DFT results

DFT (LDA) run on HfSeTe [P3m1], sheet, 5 layers finished: density of states within about 0.2 eV of the Fermi level = 0.211 states/eV per atom
HSE06@PBE run on stolzite (PbWO4) finished: calculated smallest direct gap = 4.310 eV [expt.: band gap = 3.9 eV (scheelite)]
MACE-MPA-0 (machine-learned potential) run on Pb4SeS3 [Pm-3m] (remark: doubtful: the cell and its end members may not have kept one structure) finished: energy of mixing from PbS and PbSe in the Fm-3m structure = 6.198 meV/atom
DFT (LDA) run on rhombohedral Ga3PO7 [R3m, no. 160], neutral point defect Li_i, 33-atom supercell, referenced to the pure elements finished: formation energy = 0.32 eV
DFT-PBE run on hexagonal CaCuP [P6_3/mmc, no. 194], point defect Mg_Cu, 1/8 substitution finished: lattice constant a = 4.071 Å, lattice constant c = 8.052 Å, mean distance from the doped site to its 3 nearest neighbours = 2.435 Å, change in volume per atom = 2.582 %
DFT (LDA) run on L12 Pt3Ni [Pm-3m], (111) surface, 9.0 Å film (remark: not the ground state) finished: work function = 5.78 eV
DFT-PBE run on hexagonal TiMoN2 [P-6, no. 174], point defect Hf_Ti (site 1 of 3), dopant: Hf, 11.1% finished: density of states within about 0.4 eV of the Fermi level = 0.194 states/eV per atom
SevenNet-0+D3(BJ) (machine-learned potential) run on hexagonal Gd2O3 finished: volume = 14.1 Å³ per atom [expt.: Gd2O3 (Ia-3): volume = 15.80 Å³/atom (293 K, diffraction)]
DFT-PBEsol run on Pb6SSe3Te2 [P3m1], neutral Cu interstitial, 48-atom cell finished: largest shift of a host atom = 0.371 Å
mBJ run on sillimanite (Al2SiO5), neutral point defect v_O (next to 1 Al and 1 Si), 32 atoms per supercell finished: calculated widest gap near the Fermi level = 6.739 eV, calculated gap between filled and empty levels = 6.739 eV [expt.: undoped Al2SiO5 (Pnma): band gap = 9.1 eV (single crystal, XPS valence edge plus core-level electron energy loss onset)]
MACE-MPA-0 (machine-learned potential) run on baddeleyite-type TiO2 (001) [P2_1/c, no. 14], d_slab = 4.9 Å finished: surface energy = 0.41 J/m² [expt.: TiO2 (rutile, P42/mnm): mean surface energy = 2.2 J/m² (surface enthalpy)]
DFT-PBEsol run on monoclinic ordered In0.25Ga0.75P (010) [Cm, no. 8], d_slab = 3.9 Å finished: calculated smallest direct gap = 2.002 eV